Q: What does GGA-PBEsol give for A15 Nb₃Ga [Pm3̄n, no. 223]?
A: The density of states N(E) averaged over approximately EF ± 0.2 eV is 1.441 states/eV per atom.

Task: estimate the GW (G0W0@PBE) result for cuprite (copper(I) oxide) (at 5 GPa).
Answer: calculated Eg 1.07 eV
As measured, Cu2O (Pn-3m) at ambient pressure has a band gap of 2.1 eV (direct).

Q: What does r²SCAN give for GeO₂ (germania) [Cc, no. 9]?
A: The E_f is -1.75 eV/atom.
When GeO2 (phase not stated) is measured, the formation enthalpy is -535 kJ/mol.

Task: estimate the LDA (VWN) result for 15R-SiC [R3m] (remark: doubtful: it includes the strain energy of another functional's geometry).
Answer: energy relative to zinc blende -1.13 meV/atom

Task: estimate the LDA result for Cd1 Pb2 S1 Te2 [P3̄m1, no. 164].
Answer: isotropic shear modulus μ (Hill approximation) 24.47 GPa, Hill-averaged Young's modulus 64.31 GPa, c11 92.60 GPa, c12 40.45 GPa, c13 44.48 GPa and c33 76.54 GPa

Task: estimate the r2SCAN+D3(BJ) result for cubic perovskite barium tin oxide.
Answer: mean atomic volume 14.0 Å3/atom
As measured, it has a volume of 13.87 Å³/atom (diffraction).

Q: What does GGA-PBEsol give for zinc-blende ZnSe [F4̄3m, no. 216] (+2.25% biaxial strain in the (001) plane, other dimensions held)?
A: The mean nearest-neighbor separation is 2.475 Å, the shortest Se–X distance (X in the first shell) is 2.475 Å and the distance from Se to its farthest first-shell neighbor is 2.475 Å.

Q: What does PET-OMAD-S (machine-learned potential) give for Br3 F1 Na4 [Pm3̄m, no. 221]?
A: The bulk modulus B is 25 GPa.

Task: estimate the LAK result for Pb2 S1 Se2 Sn1 [I4mm, no. 107].
Answer: effective mass of electrons 0.24 m_e

Q: What does LDA give for Ag1 Al2 Cu1 S4 [I4̄, no. 82]?
A: The calculated Eg is 1.71 eV.

Task: estimate the GGA-PBE result for cubic aluminum arsenide (+1.5% uniaxial strain along [111]).
Answer: mean atomic volume 23.7 Å3/atom
Experimentally, unstrained AlAs (F-43m) has a volume of 22.67 Å³/atom (diffraction).

Q: What does GGA-PBE give for Al1 C2 Nb1 [P3m1, no. 156]?
A: The calculated Eg is 0.00 eV.

Task: estimate the PBE+D3 result for hcp magnesium metal [P6₃/mmc, no. 194].
Answer: ρλ figure of merit for c-axis transport 9.199 10⁻¹⁶ Ω m²

Task: estimate the PET-OMAD-S (machine-learned potential) result for NaInSe2 [R-3m] (remark: without LO-TO splitting).
Answer: ω_max(Γ) 199 1/cm

Q: What does GGA-PBEsol give for Li5 Na1 S3 [Imm2, no. 44]?
A: The bulk modulus B is 38 GPa.

Task: estimate the GGA-PBE result for B1 Ga1 P2 [P3m1, no. 156] (+1% biaxial strain in the (0001) plane).
Answer: mean atomic volume 16.4 Å3/atom